Simulation summary

We ran r2SCANh on CuScO$_2$ (copper scandium oxide) in P6$_3$/mmc (cell parameters taken from CuGaO$_2$) and found that its calculated bandgap energy is 3.16 eV. Experimentally, unstrained CuScO2 (phase not stated) has an optical gap of 3.3 eV.
We ran HSE06@PBE on Mg$_2$OsH$_6$ in Fm$\bar{3}$m (ε$_{biax}$ = +3% in the (111) plane, all other strains zero) and found that its calculated bandgap energy is 4.52 eV.
We ran DFT (PBEsol) on W$_3$MoO$_{12}$ in P4mm (biaxial ε$_∥$ = +2%, (001) plane) (remark: doubtful: the gap is so narrow that the bands may be crossed or inverted) and found that its calculated bandgap energy is 0.13 eV.
When GeSi$_5$N$_8$ in Pm (biaxial ε$_∥$ = +2.25%, (001) plane) is calculated with HSE06@PBE, the calculated bandgap energy is 5.17 eV.
When rutile tin dioxide in P4$_2$/mnm (biaxial ε$_∥$ = +2.4%, (110) plane) is calculated with GW (G0W0@PBE), the calculated bandgap energy is 1.03 eV. Measurements on unstrained SnO2 (tetragonal, P42/mnm) find a band gap of 3.6 eV.
We ran GW (G0W0@PBE) on MoWS2Se2 in P-6m2 (remark: doubtful) and found that its calculated bandgap energy is 0.91 eV. Experiment gives MoWS2Se2 (alloy, P63/mmc) an optical gap of 1.74 eV (nanostructure, UV-Vis absorbance).
When orthorhombic perovskite potassium niobate (relaxed from Pm) is calculated with HSE06@PBE, the calculated bandgap energy is 4.02 eV.
We ran DFT (PBEsol) on Co6ZrSiGe5 in P6mm (+3% biaxial strain in the (0001) plane) and found that its calculated bandgap energy is 0.00 eV.
We ran DFT (PBEsol) on ZrTiO$_4$ (zirconium titanate) in Cmmm (biaxial ε$_∥$ = +1.6%, (100) plane) and found that its calculated bandgap energy is 2.07 eV. Measurements on unstrained ZrTiO4 (alloy, Pbcn) find a band gap of 3.65 eV (diffuse reflectance at room temperature).
We ran HSE06@PBE on PbAl$_2$ZrO$_6$ in R32 (at a pressure of 4.5 GPa) and found that its calculated bandgap energy is 3.53 eV.
When cubic CsHgCl$_3$ is calculated with PW91, the calculated bandgap energy is 0.00 eV.
When a nanosheet of Pt$_4$S$_5$Te$_2$Se (cell parameters taken from Sn$_4$S$_5$Te$_2$Se) is calculated with HSE03, the calculated bandgap energy is 1.39 eV.